Simulation summary

According to r2SCAN+rVV10, In2Ni5 in Cccm, #66 ((001) plane strained biaxially by +3%, remaining dimensions unchanged) has a density of states within about 0.4 eV of the Fermi energy of 1.032 states/eV per atom, an E_strained − E_unstrained of 25.30 meV per atom and a mean biaxial stress (tension positive) of 9.533 GPa.

At the DFT-PBEsol level, Ni2O3 in Ia-3, #206 shows a density of states within about 0.4 eV of the Fermi energy of 0.652 states/eV per atom, a spin polarization ratio near the Fermi energy of -1.66 % and a maximum site-projected spin moment of 0.540 μ_B.

At the DFT-PBEsol level, paramelaconite (Cu4O3) ((110) plane strained biaxially by -2.4%, remaining dimensions unchanged) shows a density of states within about 0.4 eV of the Fermi energy of 0.427 states/eV per atom, a spin polarization ratio near the Fermi energy of 3.65 % and a maximum site-projected spin moment of 0.252 μ_B. When unstrained Cu4O3 (I41/amd) is measured, the ordered moment is 0.46 μB (single crystal, for Cu, single-crystal neutron diffraction).

According to GAM, Fe2O9RuSr3 in P-3m1, #164 ((11-20) biaxial strain, ε = +1%) has a density of states within about 0.4 eV of the Fermi energy of 0.303 states/eV per atom, a spin polarization ratio near the Fermi energy of 30.03 % and a maximum site-projected spin moment of 3.525 μ_B.